Calculations on Pt9Ag17Si [R3m] with r²SCAN yield a V/N of 16.4 Å³/atom. With r²SCAN, we obtain for the (110) facet of spinel magnesium thioaluminate (remark: may be polar) a surface energy σ of 0.79 J m⁻². With HSEsol, we obtain for Cu2Ga2Te3Se [C2] a calculated bandgap of 1.34 eV. Calculations on Nd4V5Si4O22 [P-1] with r²SCAN+U yield a mass density of 5.28 g/cm³ and a ΔE vs. competing phases of -3 meV atom⁻¹. With r²SCAN, we obtain for TiMn2Ga5 [I4/mmm] a V/N of 14.6 Å³/atom. Calculations on β-yttrium disilicate with HSE06 yield a calculated min. direct gap of 6.60 eV and a calculated SOC-corrected band gap of 6.60 eV. With r²SCAN, we obtain for Ag4(SO4)Te [P2_13] a total magnetic moment per atom of 0.00 Bohr magnetons per atom. With G0W0 with spin-orbit coupling, we obtain for SbAsSe3 [P2_1/c] a calculated bandgap of 1.92 eV. With RPBE, we obtain for Zr2N [P4_2/mnm] an energy of hydrogen adsorption with the revised Perdew–Burke–Ernzerhof (RPBE) functional of -1.111 eV. With r²SCAN, we obtain for the (331) surface of ScHfRh2 [Fm-3m] a workfunction of 3.72 eV. In experiments on LaGaO3 (Pnma), the volume is 11.78 Å³/atom (diffraction). Calculations on orthorhombic LaGaO3 [Pnma] with r²SCAN0 yield a V/N of 11.6 Å³/atom. Calculations on Ag6GeO4(SO4) [I41/amd] with r²SCANh yield a total magnetic moment per atom of 0.00 Bohr magnetons per atom. Calculations on a neutral S vacancy (V_S) in AgCuHgGeS4 [I-4] with r²SCAN yield a net moment change per monovacancy (ΔM_vac) of 0.00 μB. With r²SCAN+rVV10, we obtain for K2(SeH)Br [P2_1/m] a modulus of elasticity in shear of 8 GPa and an elastic modulus of 20 GPa. Calculations on the (100) surface of Ti3Ge2 [P4/mbm] with r²SCAN yield a surface energy σ of 1.92 J m⁻². Calculations on U4Ir7Ge6 [Im-3m] with r²SCAN yield a modulus of elasticity in shear of 92 GPa and an elastic modulus of 235 GPa. Calculations on the (100) facet of β-beryllium oxide with r²SCAN yield a valence band maximum below the vacuum level of 7.20 eV. Calculations on V6IrGe [Pm-3] with r²SCAN yield a K_0 of 224 GPa. With the study of adsorption in HSE06+D4 (starting from r²SCAN+rVV10's structures), we obtain for the (111) facet of Ag7Sn [Fm-3m] a COOH adsorption energy (HSE06+D4) of -0.20 eV, a HSE06+D4 adsorption energy difference (COOH minus HCOO) of 0.83 eV and a HCOO adsorption energy (HSE06+D4) of -1.03 eV. With a learned potential, harmonic, on a structure that the potential relaxed and DFT didn't, we obtain for scandium carbodiimide (Sc2(CN2)3) [R-3c] a MLIP-predicted lowest ω_opt(Γ) (< 0 if imaginary) of 74 cm⁻¹, a highest Γ-point phonon frequency without LO-TO splitting (machine-learning potential) of 2283 cm⁻¹, a lowest cell-doubling zone-boundary phonon frequency (MLIP, imaginary modes shown as negative) of 50 cm⁻¹, a largest imaginary phonon frequency from a machine-learning potential (given as negative, 0 if none) of 0 cm⁻¹, a maximum phonon frequency (machine-learning potential) of 2390 cm⁻¹ and a MLIP-predicted mean phonon wavenumber of 610 cm⁻¹. With r²SCAN, we obtain for the (11-23) facet of LiPd [P-6m2] a workfunction of 3.27 eV. Calculations on Sr4Ta2O9 [P-3c1] with r²SCAN yield a heat of formation of -3.24 eV atom⁻¹. In the lab, TeO2 (Pbca) shows an optical gap of 3.7 eV (optical absorption) and a density of 5.9 g/cm³ (tellurite). Calculations on β-TeO2 [Pbca] with HSE06+D3 yield a calculated min. direct gap of 3.34 eV, a calculated SOC-corrected band gap of 3.26 eV, a mass density of 5.89 g/cm³ and a ΔE vs. competing phases of -62 meV atom⁻¹. With r²SCAN, we obtain for ZnSc3N2 [P6_3/mmc] a K_0 of 125 GPa. Calculations on an interstitial Al atom (Al_i) in Ba2Pd9Sb3 [C2/c] with r²SCAN yield an intercalation voltage for one added Al atom of 0.19 V, an effective volume of one added aluminum atom of 21.0 Å3 and a change in total magnetization of the cell upon insertion of one Al atom of 0.00 μB. With r²SCAN+rVV10, we obtain for Sc4GeTe3 [Cmmm] a V/N of 24.2 Å³/atom. Calculations on YCuIn [P-62m] with r²SCAN+rVV10 yield a modulus of elasticity in shear of 47 GPa and an elastic modulus of 119 GPa. Calculations on Ti2GeN [P6_3/mmc] with r²SCAN yield a mass density of 5.94 g/cm³, a ΔE vs. competing phases of 24 meV atom⁻¹, a cohesion energy of 5.81 eV atom⁻¹ and an electronic density of states at the Fermi level N(E_F) of 0.50 per eV per atom. Calculations on MgGa2SiN4 [I-42m] with r²SCAN yield a mass density of 4.70 g/cm³, a ΔE vs. competing phases of 29 meV atom⁻¹ and a cohesion energy of 4.88 eV atom⁻¹. Calculations on an interstitial Si atom (Si_i) in Cd5ZnO6 [C2/m] with a hydrogen-like model (on r²SCAN's band mass) (remark: a hydrogen-like estimate) yield a donor CTL below the CB minimum of 0.00 eV and a deepest defect level measured from the nearest band edge of 0.06 eV. With PBEsol, we obtain for a neutral O vacancy (V_O) in Ba5Nb5O17 [Immm] (O-rich chemical potentials) a defect formation enthalpy ΔH_f of 4.48 eV. Calculations on the (100) surface of perovskite MnVO3 [Pnma] with r²SCAN+U yield an E_ads(CO) on a metal or metalloid ion of -0.47 eV.